Crystal	Symmetry	System	Method	Remark	Result	expt.
Be4Zn2Se5Te	P3m1, no. 156	+1% biaxial strain parallel to (0001), zero out-of-plane strain	HSE06	-	calculated band gap 2.83 eV	-
Zr2Si	I4/mmm, no. 139	-	SevenNet-l3i5 (machine-learned potential)	-	total-energy difference E − E_I4/mcm 116.4 meV/atom	-
CaFeIrGe2	I-4m2	+0.75% biaxial strain in the (100) plane	r²SCAN	-	electronic density of states near the Fermi level (within about 0.2 eV) 0.525 states/eV per atom; spin polarization near the Fermi level -9.24 %; largest local spin magnetic moment μ_spin 2.815 Bohr magnetons; total energy per atom referenced to zero strain 1.084 meV/atom; direction-averaged in-plane stress σip (positive for tension) 1.337 GPa	-
Fe3Al	Fm-3m	+0.75% uniaxial strain along [110]	r²SCAN	doubtful: the cells may differ in a second way, such as a distortion that only some of them made, so their differences needn't come from the stated change	uniaxial stress (+ tensile, − compressive) -6.283 GPa	-
cubic quadruple perovskite SrMn7O12	-	(001) in-plane biaxial strain of -2%	PBEsol	doubtful: two programs disagree under PBEsol	electronic density of states near the Fermi level (within about 0.4 eV) 0.386 states/eV per atom	-
SrCuSeF	P4/nmm, no. 129	(001) in-plane biaxial strain of -0.75%	r²SCAN	-	atomic volume 18.1 Å³/atom	unstrained SrCuSeF (P4/nmm): volume 18.25 Å³/atom (diffraction)
LaZn2GaAl	Imm2, no. 44	P = 4 GPa	AM05	-	electronic density of states near the Fermi level (within about 0.2 eV) 0.284 states/eV per atom	-
K2Mg2SbBi	P4mm	-	PBEsol	without LO-TO splitting	ω_max(Γ) 258 cm^-1	-
GeSe	P63/mmc	at 2 GPa	HSE06	-	electronic density of states near the Fermi level (within about 0.2 eV) 0.121 states/eV per atom	-
CrTi2SiC4	P3m1, no. 156	-	PET-OMat-S (machine-learned potential)	without LO-TO splitting	ω_max(Γ) 754 cm^-1	-
double perovskite Sr2CoNbO6	Fm-3m, no. 225	-	HSE06	-	calculated band gap 3.69 eV	-
Nb3W4Mo	P4/mmm, no. 123	-	PET-OMat-S (machine-learned potential)	-	atomic volume 16.8 Å³/atom	-
Co3Ni	R-3m	+1.5% biaxial strain in the (0001) plane	LDA+SOC	-	electronic density of states near the Fermi level (within about 0.2 eV) 1.207 states/eV per atom; largest local spin magnetic moment μ_spin 1.563 Bohr magnetons; largest single-atom μ_orb (magnitude) 0.071 Bohr magnetons	-
Pb4SnSe2Te3	I4mm, no. 107	-	PET-OMat-S (machine-learned potential)	without LO-TO splitting	ω_max(Γ) 131 cm^-1	-
NbRu5Al4	P4/mmm, no. 123	P = 5 GPa	LAK	-	calculated band gap 0.00 eV	-
RhPd4Zn5	P4/mmm, no. 123	[001] axis strained uniaxially by +2%	r²SCAN	-	atomic volume 13.9 Å³/atom	-
TiZr2S5Se	Cm, no. 8	(001) in-plane biaxial strain of -2.25%	PET-OMAD-S+D3(BJ) (machine-learned potential)	-	atomic volume 19.1 Å³/atom	-
NaBaTiBiO6	F-43m, no. 216	+1% biaxial strain parallel to (001), zero out-of-plane strain	BLYP	doubtful	reciprocal of the direction-averaged inverse hole effective mass 1.400 m_e	-
Co2Cu7	P-31m, no. 162	-	PBEsol	-	calculated band gap 0.00 eV	-
ZrMo2	Fd-3m, no. 227	same cell size and shape as ZrCo2	LDA	-	electronic density of states near the Fermi level (within about 0.2 eV) 0.678 states/eV per atom	-
ZrNb3Se8	R-3m, no. 166	(0001) in-plane biaxial strain of -1.2%	HSE06	-	calculated band gap 0.00 eV	-
Ti2Pt3Ni3	Pmmm, no. 47	[010] axis strained uniaxially by +0.5%	r²SCAN	doubtful: the average over energy may be far from the value at the Fermi level itself, and can even change the other way	electronic density of states near the Fermi level (within about 0.2 eV) 0.296 states/eV per atom	-
InBiS2	C2/m, no. 12	-	r²SCAN	doubtful: it includes the strain energy of another functional's geometry	enthalpy of formation -0.54 eV atom⁻¹	-
Sc2AsSb	R-3m, no. 166	-	LDA	doubtful: it includes the strain energy of another functional's geometry	ΔE vs. P4/mmm order -52.17 meV/atom	-